First-principles data

formula  method  result  lab value
3R-CuScO₂  HSE06  calculated minimum vertical gap between the valence and conduction bands 3.68 eV; calculated density 4.56 g/cm³; energy above the convex hull of competing phases -13 meV per atom  optical gap 3.88 eV (3-layer polytype, powder, UV-vis absorption spectra)
+1% strained Si surface made up of F-Si-Si-H dimers  Quantum ESPRESSO (PBE, equivalent core)  Si 2p XPS shift of the right-hand atom 0.13 eV  -